With r²SCAN, we obtain for FeCo5Si2 [P4/mmm] a volume of 10.7 Å3/atom. Calculations on Zr2Hf5RbN8 [P-6m2, hexagonal] with r²SCAN yield a theoretical density of 10.36 g/cc, a signed distance to the hull of all other phases (positive above) of 30 meV atom⁻¹, a cohesive energy of 6.92 eV/atom and a N(EF) of 0.17 per eV per atom. Calculations on IrSbI [P-3m1, trigonal] with r2SCAN+rVV10 yield a net magnetization of 0.00 μB/atom. With r²SCAN, we obtain for Sn3GeO8(201) [P2/m, monoclinic] a surface formation energy of 1.33 J m-2. Experimentally, SrSnP2O8 (C2/c) has a density of 4.146 g/cm³ (single crystal, 298 K, X-ray density, single-crystal X-ray diffraction). Experimentally, SrSnP2O8 (phase not stated) has an optical gap of 3.76 eV (UV absorption edge, UV-Vis absorption). Calculations on SrSnP2O8 [C2/c, monoclinic] with HSE yield a calculated minimum vertical gap between the valence and conduction bands of 6.09 eV, a calculated Eg^SOC of 5.87 eV, a theoretical density of 4.06 g/cc and a signed distance to the hull of all other phases (positive above) of -11 meV atom⁻¹. Calculations on Y4SrSi3O13 [P1, triclinic] with r²SCAN yield a theoretical density of 4.63 g/cc, a signed distance to the hull of all other phases (positive above) of 13 meV atom⁻¹ and a cohesive energy of 6.85 eV/atom. With r²SCAN, we obtain for HgAg [Pmma, orthorhombic] a net magnetization of 0.00 μB/atom. Calculations on MgCaTeSe(01-12) [R3m, rhombohedral] with r2SCAN+rVV10 yield a surface formation energy of 0.44 J m-2. With GGA-PBEsol, we obtain for SnNi2 [P63/mmc, hexagonal] a net magnetization of 0.00 μB/atom. Calculations on Be2PbSi2O7 [Pmn21, orthorhombic] with r²SCAN yield a net magnetization of 0.00 μB/atom. Calculations on the (110) surface of Ga7AlO12 [P-1] with the study of adsorption in HSE06+D4 (starting from r2SCAN's structures) yield a ΔE_ads(OH) at the HSE06-D4 level of 2.15 eV. Calculations on thortveitite-type In2Si2O7 with HSE yield a calculated minimum vertical gap between the valence and conduction bands of 4.79 eV. With r²SCAN, we obtain for Mn6C3Sb2 [P42/m] (face: (2 1 1)) an average surface energy γ_avg of the Wulff particle of 0.95 J m-2, a Wulff area ratio A_{hkl}/A_total for the dominant form of 53 %, a flatness of the minimum-surface-energy crystal shape of 1, a degree of elongation of the equilibrium particle shape of 1.16, a sphericity of the equilibrium crystal shape of 0.90 and a formation energy at a particle size of 5 nm of 0.070 eV/atom. Calculations on ScGeSe3 [Cmc21] with r2SCAN+D4 yield a theoretical density of 4.88 g/cc, a signed distance to the hull of all other phases (positive above) of 102 meV atom⁻¹ and a N(EF) of 0.22 per eV per atom. With r²SCAN, we obtain for Ga2Nb2GeSi(001) [Pmma, orthorhombic] a work function of 4.20 eV. With r²SCAN, we obtain for the helium interstitial in Rh3Ni3GeAs3 [P-6m2, hexagonal] (remark: in a cell of 20 atoms) a He–host binding energy for a single guest atom of -0.46 eV and a ΔV on adding one He atom of 1.8 Å3. With r2SCAN+U, we obtain for V2In2O7 [Fd-3m, cubic] a formation energy per atom of -2.16 eV/atom. With HSE, we obtain for Sn2BiLi3O8 [P43212, tetragonal] a calculated minimum vertical gap between the valence and conduction bands of 3.33 eV. With r2SCAN+rVV10, we obtain for Sn5Zn5MnSiSb3As9 [P1, triclinic] (remark: the magnetic order is undecided) a net magnetization of 0.21 μB/atom. With r²SCAN, we obtain for the (010) surface of Ta4AlSiB4 [P2/c] a work function of 3.87 eV. In experiments on V4SrNa2O12 (P4/nbm), the volume is 14.77 Å³/atom (diffraction). With r²SCAN, we obtain for V4SrNa2O12 [P4/nbm, tetragonal] a volume of 14.6 Å3/atom. Calculations on the (021) surface of Sc2NiGe6 [Cmmm] (no spin) with r²SCAN yield a surface formation energy of 1.17 J m-2. With r²SCAN, we obtain for Sn8AlBePd39Sc7 [Imm2, orthorhombic] a net magnetization of 0.00 μB/atom. With the study of a defect in HSE06 (with r2SCAN's lattice and size correction), we obtain for the hydrogen interstitial in wurtzite BP a formation energy of interstitial H⁺ at the valence band maximum (HSE06, relative to H2 gas) of 2.74 eV. Calculations on Zn16Mg16OTe31 [Cmm2, orthorhombic] with HSEsol yield a net magnetization of 0.00 μB/atom. Calculations on GaCsTe2 [I4/mcm, tetragonal] with the study of doping limits (r2SCAN, against HSE06's band edges) yield a p-type doping limit above the VBM of -0.33 eV and a depth of the n-type pinning level below the bottom of the conduction band of 0.54 eV. Calculations on ilmenite-type MgGeO3 [R-3] with HSE06 with spin-orbit coupling where it matters, at 300 K yield a m*_DOS,e (HSE06) of 0.35 mₑ. Calculations on Zr2N [I41/amd, tetragonal] with GGA-PBEsol yield a bulk modulus K of 171 GPa. With r²SCAN, we obtain for Ir4YNaSi4 [P4/mmm, tetragonal] a theoretical density of 10.05 g/cc, a signed distance to the hull of all other phases (positive above) of 13 meV atom⁻¹, a cohesive energy of 6.15 eV/atom and a N(EF) of 0.29 per eV per atom. Calculations on MgHfZrCN2 [P3m1] with r²SCAN yield a net magnetization of 0.00 μB/atom. Calculations on Pd2PtB [Pnma] with r²SCAN (remark: −1.63 eV and −1.30 eV on other faces) yield an energy of sulfur adsorption with the regularized-restored SCAN (r²SCAN) functional of -1.67 eV. Calculations on LiBaMgAlGeN4 [I-4] with r²SCAN yield a shear modulus of elasticity of 72 GPa and a Young's modulus of 178 GPa.